Simulation summary

formula & symmetry & theory & volume per atom [Å3/atom] & experimental value \\
\hline
PdPt7Bi2As2 & I4/mmm & r2SCAN meta-GGA & 19.6 & - \\
C8H14ClN3O4 & P-1, triclinic & r2SCAN+rVV10 & 9.1 & - \\
CoRaIO6 & P312, trigonal & r2SCAN meta-GGA & 14.9 & - \\
Y2Fe7B3 & P6/mmm & r2SCAN meta-GGA & 12.6 & - \\
MgTl6I2Br6 & Fm-3m, cubic & r2SCAN+rVV10 & 39.3 & - \\
Sn4AuIr & P4/mmm, tetragonal & r2SCAN meta-GGA & 23.1 & - \\
TaLiSe3 & C2, monoclinic & r2SCAN meta-GGA & 23.5 & - \\
Cu2Pt5Zr & I4/mmm, tetragonal & r2SCAN meta-GGA & 14.9 & - \\
Sr3ReO6 & P21/c & r2SCAN meta-GGA & 14.7 & - \\
RbAsSe2 & C2/c, monoclinic & r2SCAN+rVV10 & 32.9 & volume 32.94 Å³/atom (diffraction) \\
Al3Zn5Ca2 & Ibam, orthorhombic & r2SCAN meta-GGA & 19.1 & - \\
AgCu2PuCl8 & P-1 & r2SCAN+U+rVV10 & 24.4 & - \\
Ru4MnV3 & R-3m, rhombohedral & r2SCAN meta-GGA & 13.4 & - \\
SrH2F4 & Fddd, orthorhombic & r2SCAN meta-GGA & 12.3 & - \\
Fe2Pd7Pt2 & P-1 & r2SCAN meta-GGA & 14.6 & - \\
CrGaCs2F6 & Fm-3m, cubic & r2SCAN+U & 17.9 & - \\
Dy2PmCs3Te6 & C2/m, monoclinic & r2SCAN+rVV10 & 39.3 & - \\
Al3Ag4MgSr2 & P-4m2, tetragonal & r2SCAN meta-GGA & 22.7 & - \\
Sn4InPd3Sr2 & P-4m2, tetragonal & r2SCAN meta-GGA & 24.2 & - \\
Ga2Ba6Sb & Immm, orthorhombic & r2SCAN meta-GGA & 43.5 & - \\
C6H8CuN10O2 & P21/c, monoclinic & r2SCAN+rVV10 & 9.1 & volume 9.53 Å³/atom (293 K, diffraction) \\
CaZn2As2O8 & P-1, triclinic & r2SCAN meta-GGA & 13.6 & - \\
C15H13HgNOS2 & Cc & r2SCAN+rVV10 & 10.9 & - \\
Mg3Cu2Si4O14 & C2/c, monoclinic & r2SCAN meta-GGA & 11.3 & - \\
C16H32N8O4PtS4 & P-1, triclinic & r2SCAN+rVV10 & 9.4 & - \\
InZn3Y4 & R-3m, rhombohedral & r2SCAN meta-GGA & 23.7 & - \\
SrCaAgGa & Amm2 & r2SCAN meta-GGA & 29.1 & - \\
AlInLa & Immm, orthorhombic & r2SCAN meta-GGA & 27.6 & - \\
SnRuMnNb & F-43m, cubic & r2SCAN meta-GGA & 16.2 & - \\
CdScO5As & C2/c, monoclinic & r2SCAN meta-GGA & 13.1 & - \\
Zn2RaP2 & I4/mmm, tetragonal & r2SCAN meta-GGA & 22.1 & - \\
AlMgGe & Pnma, orthorhombic & r2SCAN meta-GGA & 18.4 & - \\